DFT results

Compound  Space group  System  Method  Remark  Result  experiment
ordered In0.4Al0.6P  Imm2  (100) facet, 6.0 Å thick film  RPBE+D3(BJ)  -  E_vac − E_CBM 4.8 eV  -
hexagonal perovskite rubidium nickel chloride  -  -  r²SCAN  -  volume per atom 25 Å^3/atom  volume 24.74 Å³/atom (diffraction)
α-quartz SiO2  P3221  (0001) surface, 10.9 Å film  HSE06@PBE  -  E_vac − E_CBM 4.1 eV  SiO2 (phase not stated): electron affinity 0.9 eV
In6TeSe3S2  -  free-standing 2D crystal  PBEsol  doubtful  E_vac − E_CBM 4.5 eV  -
R8 Ge  R-3  under +1% of biaxial strain in the (0001) plane  GFN1-xTB (tight binding)  -  electronic DOS in a window of about ±0.4 eV centered on the Fermi energy 0.152 states/eV per atom  -
CoNiGe2  Pmc2_1  (010) facet, 11.9 Å thick film  PBE  -  workfunction 4.4 eV  -
SnMoS4  -  Ta(Mo) defect in a sheet, Ta doping level: 16.7%  PBE  -  workfunction 5.9 eV  -
SnPtS2Se2  Pm  free-standing 2D crystal, 2 monolayers  r2SCAN+rVV10  -  theoretical E_gap 0.9 eV  -
Rh (rhodium)  Fm-3m  -  MS2  -  volume per atom 14 Å^3/atom  volume 13.75 Å³/atom (diffraction)
ordered Mg0.5Zn0.5O  R-3m  (10-10) facet, 3.5 Å thick film  PBEsol+D3  -  ionization energy 5.4 eV  -
NaMoO2  R-3m  (11-20) facet, 7.1 Å thick film  LDA  -  workfunction 2.9 eV  -
Na3Li3CdBr8  C2/m  -  PBE+D3(BJ)  doubtful: it includes the strain energy of another functional's geometry  mixing energy relative to Na6CdBr8 and Li6CdBr8 in the Fm-3m structure 17.78 meV/atom  -
TaGe2 (tantalum digermanide)  P6_222  (0001) facet, 6.7 Å thick film  PET-OMAD-S (machine-learned potential)  -  surface formation energy 1.8 J/m2  -
TaPO5  C2/c  As substituting for P, 1 in 4  PBEsol  -  theoretical widest band gap in the vicinity of the Fermi level 3.644 eV; theoretical E_gap (HOMO-LUMO) 3.644 eV  -
ordered In0.25Al0.75As0.25Sb0.75  R3m  Hg(In) defect, 1 of 4 replaced  PBEsol  doubtful: the moment doesn't fit the electron count, so bands are partly filled on this k-mesh  net μ_spin per cell 0.614 μ_B; maximum local spin moment 0.065 μ_B  -
ordered Mg0.5Cd0.5Te  P3m1  -  PBEsol  -  unit-cell parameter a 4.576 angstrom; cell parameter along the c axis 7.462 angstrom  -
Cd4Zn2Te5S  P1  -  PBEsol  -  harmonic mean of the directional hole effective masses 0.161 m_e; shear modulus (VRH average) 17.41 GPa; VRH Young's modulus 46.43 GPa; frequency of the highest optical mode at Γ in the computed cell 276.4 1/cm; mixing energy relative to Cd2ZnTe3 and Cd2ZnS3 in the C2 structure 16.58 meV/atom; Poisson's ratio (Voigt–Reuss–Hill average) 0.334  -
Nb6BC3  C2  V(Nb) (q = 0) defect (site 4 of 4), supercell size: 30 atoms, reference: pure elements  LDA  doubtful: it includes the strain energy of another functional's geometry  energy of formation 3.6 eV  -
CaF2-type nickel disilicide  -  (111) facet, 9.3 Å thick film  PET-MAD-S 1.6 (machine-learned potential)  -  surface formation energy 1.3 J/m2  -
diamond (carbon)  -  (111) facet, hydrogen-terminated film, 4.1 Å thick  PBE  -  E_vac − E_CBM 1.1 eV  -
2H-gallium phosphide  -  (10-10) facet, 13.3 Å thick film  r2SCAN+D3(BJ)  -  E_vac − E_CBM 3.8 eV  GaP (zincblende, F-43m): electron affinity 3.8 eV (298 K)
ordered ZnS0.5Se0.5  P-4m2  As(S) defect, 1 of 8 replaced  PBE  -  unit-cell parameter a 3.962 angstrom; cell parameter along the c axis 5.595 angstrom; mean dopant-site bond length (CN = 4) 2.420 angstrom; ΔV_atom/V_atom 0.771 %  -
NaC (sodium carbide)  I4_1/acd  (110) facet, 4.7 Å thick film  AM05  doubtful: it includes the strain energy of another functional's geometry  surface formation energy 0.4 J/m2  -
Cs2K2Ag2SbBi  Pm  -  PET-MAD-S 1.6 (machine-learned potential)  -  ΔH_f -0.4 eV/atom  -